Calculated properties

aluminium nitride, isotropic average | r2SCAN + Boltzmann transport (3- and 4-phonon and isotope scattering) (remark: only informally compared with measurements) | lattice thermal conductivity at 200 K: 743 W/(m K) | lattice thermal conductivity at 300 K: 345 W/(m K) | lattice thermal conductivity at 400 K: 222 W/(m K) | lattice thermal conductivity at 600 K: 130 W/(m K); vs measured: thermal conductivity = 285 W/(m K) (295 K)
one Al atom on suspended single-layer 1H-MoTe$_{2}$ with two vertically aligned Te vacancies, one per face | HSE06+rVV10 on r2SCAN+rVV10 geometries (remark: not checked against measurements; may not be converged; a trap on the path costs more to leave; leaving the opening costs more; this method shows no barrier at that structure) | barrier to pass through the sheet from where it lands: -0.04 eV
the gas-phase dissociative ionization e⁻ + CoO → Co⁺ + O + 2 e⁻ | r2SCAN-D4//ωB97X-D3(BJ) (remark: not checked against measurements) | thermochemical threshold energy at 0 K: 12.48 eV
gas-phase reaction Hf(CH3CH2NCH3)4 + SiH3OH → Hf(CH3CH2NCH3)3(OSiH3) + CH3CH2NHCH3, second reactant: a molecular model of a lone silanol, in its smallest model; surface modeled: silica | ωB97X-D3(BJ) | reaction entropy at 298 K and 1 bar: 9.6 J/(mol K) | zero-point contribution to the reaction enthalpy: 6.0 kJ/mol